{"formula": "Ca5VO6", "sg": "C2/m", "case": "-1% uniaxial strain along [010]", "xc": "r2SCANh", "remark": "not the ground state", "calculated band gap [eV]": 2.40}
{"formula": "silver", "case": "+1.6% uniaxial deformation along [111]", "xc": "hybrid DFT (HSE06)", "calculated band gap [eV]": 0.00, "experiment": "unstrained Ag (Fm-3m): band gap 0 eV (a metal, no gap)"}
{"formula": "BeS", "sg": "P42/mnm", "case": "+1.5% biaxial strain in the (001) plane", "xc": "B3PW91", "calculated band gap [eV]": 4.79, "experiment": "unstrained BeS (F-43m): band gap 5.5 eV"}
{"formula": "AgAu2AsS4", "sg": "I-42m", "xc": "hybrid DFT (HSE06)", "calculated band gap [eV]": 0.31}
{"formula": "strontium carbonate", "sg": "Imm2, orthorhombic", "xc": "rMS-RPBEl", "calculated band gap [eV]": 5.10}
{"formula": "NaSnP", "sg": "R3m", "xc": "DFT (LDA)", "calculated band gap [eV]": 0.37, "experiment": "NaSnP (P63mc): optical gap 0.95 eV (from a Tauc plot for an indirect gap, at an unstated temperature, by diffuse reflectance)"}
{"formula": "NaScPb2O6", "sg": "R3, rhombohedral", "xc": "PBEsol+U", "calculated band gap [eV]": 1.02}
{"formula": "L12 PdCu3", "sg": "Pm-3m, cubic", "case": "under 3 GPa", "xc": "hybrid DFT (HSE06)", "calculated band gap [eV]": 0.00, "experiment": "PdCu3 (Fm-3m) at ambient pressure: band gap 0 eV (a metal, no gap)"}